monoclinic C₁₈H₁₆Se₂ (P2₁/c) by rVV10 => enthalpy of formation -0.07 eV atom⁻¹
monoclinic Ga₂Al₂NP₃ (Cm), -1% (100) biaxial strain by TASK => m_e* 0.32 m0
trigonal PbGeSi (P3̄m1) by hybrid DFT (HSE06) => theoretical energy band gap 0.00 eV
Ni3Sb (I4/mmm) by hybrid DFT (HSE06) => DOS within ~0.2 eV of E_F 0.477 states/eV per atom, average Fermi velocity 6.876 10⁵ m/s, isotropic shear modulus μ (Hill approximation) 42.91 GPa, aggregate Young's modulus Y (VRH) 119.6 GPa, elastic constant C11 253.3 GPa, elastic constant C12 121.2 GPa
hexagonal LuI₃ (lutetium(III) iodide) (P6₃/m) by SCAN+rVV10 => theoretical energy band gap 2.62 eV; vs experimental value: LuI3 (R-3): band gap = 4.2 eV
CrB-type manganese monoboride, +3% biaxial (001) strain at constant perpendicular cell length by DFT (LDA) => DOS within ~0.2 eV of E_F 0.704 states/eV per atom, average Fermi velocity 2.503 10⁵ m/s, spin polarization around the Fermi energy 21.28 %, largest local spin magnetic moment μ_spin 1.699 μB
monoclinic C₆H₁₄N₄O₆ (P2₁/c), +4.5% (100) biaxial strain by PET-MAD-S 1.6+D3(BJ) (machine-learned potential) => volume per atom 8.9 Å³ per atom; vs experimental value: unstrained C6H14N4O6 (P21/c): volume = 9.17 Å³/atom (100 K, diffraction)
monoclinic CrTi₂HfC₂N₂ (Cm), Cm-type order, 42% pairs of dissimilar atoms by hybrid DFT (HSE06) => largest local spin magnetic moment μ_spin 2.724 μB
Ga3BP2Sb2 (Cm), +4.5% shear strain between [100] and [010] by SG4 => DOS within ~0.2 eV of E_F 0.066 states/eV per atom
monoclinic CeBiO₂Te (P2₁/m) by optPBE-vdW => volume per atom 23.4 Å³ per atom
tetragonal Hf₂FeIn (P4/mmm) by DFT (LDA) => enthalpy of formation -0.29 eV atom⁻¹
trigonal Ru₅RhPt₂ (P3m1) by TM => DOS within ~0.2 eV of E_F 1.019 states/eV per atom